Simulation summary

- CsKTl2Pb2 in P4mm: SCAN+rVV10 mean atomic volume 38 Å^3/atom
- TeSe2 in C2: rev-vdW-DF2 mean atomic volume 28 Å^3/atom
- Hf3PbO8 in Immm, (001) plane strained biaxially by -1%: rev-vdW-DF2 mean atomic volume 13 Å^3/atom
- Ca2Ga2Al2Se7S in Pm: GGA-PBEsol mean atomic volume 25 Å^3/atom
- AgAlTe2 in P-4m2: ωB97X mean atomic volume 31 Å^3/atom [experiment: AgAlTe2 (I-42d): volume = 29.31 Å³/atom (diffraction)]
- CsLaTl2I6 in R3: HSE06 hybrid DFT mean atomic volume 54 Å^3/atom
- La3FeO in Pm-3m: LDA+U (remark: doubtful) mean atomic volume 24 Å^3/atom
- Ga2Sb in P6_3/mmc: optB86b-vdW mean atomic volume 22 Å^3/atom
- Ti2WAl3 in P-3m1: GGA-PBEsol mean atomic volume 15 Å^3/atom
- Na2ZnSiSe4 in I-42m: PBEsol+D4 mean atomic volume 21 Å^3/atom
- SrAl2PtPb in Fmm2: N12 mean atomic volume 22 Å^3/atom
- ZrPt3S8 in P-3m1: r2SCAN+rVV10 mean atomic volume 20 Å^3/atom
- WMoPt4 in P4/mmm: DFT-LDA mean atomic volume 15 Å^3/atom
- SrCaAl2Si2O8F2 in C2, (010) plane strained biaxially by -2.25%: r2SCAN meta-GGA mean atomic volume 11 Å^3/atom
- InGaN2 in P2/m: r2SCAN0 mean atomic volume 11 Å^3/atom
- Pb2SnS2Te in P-3m1, +1.2% uniaxial strain along [0001]: SCAN mean atomic volume 28 Å^3/atom